Calculated properties

Formula & Space group & Case & Functional & Remark & Cell volume per atom [Å³ per atom] & measured \\
\hline
Sn3Ge3C2 & R3m & - & r2SCAN meta-GGA & - & 19.4 & - \\
SrMnCuP2 & I-4m2 & - & r2SCAN meta-GGA & not the ground state; doubtful & 18.8 & - \\
Ta4Nb2C3 & P3m1 & - & r2SCAN+SOC & - & 13.9 & - \\
InPOTeSe2 & P1 & - & HSE06 hybrid DFT & - & 28.8 & - \\
BaSr2ZnSi2O8 & P-3m1 & - & PBEsol+U & - & 12.8 & - \\
Be2Zn3Se4Te & R3m & -3% biaxial strain in the (11-20) plane & HSE06 hybrid DFT & - & 20.9 & - \\
Bi3SbS4Br4 & P1 & - & r2SCAN+D3(BJ) & - & 27.9 & - \\
NbMoCN & R3m & - & r2SCAN+rVV10 & - & 10.8 & - \\
MgCd2S3 & Immm & - & DFT-LDA & - & 18.9 & - \\
Hf5BN4 & I4/m & at p = 6 GPa & PET-OMAD-S (machine-learned potential) & - & 11.5 & - \\
scrutinyite (plumbic oxide) & - & uniaxial [100] strain of -0.5% & DFT-LDA & - & 13.3 & unstrained PbO2 (Pbcn): volume 13.49 Å³/atom (diffraction) \\
gold (Au) & - & uniaxial [001] strain of +1.5% & HSE06 hybrid DFT & - & 17.6 & unstrained Au (Fm-3m): volume 16.96 Å³/atom (diffraction) \\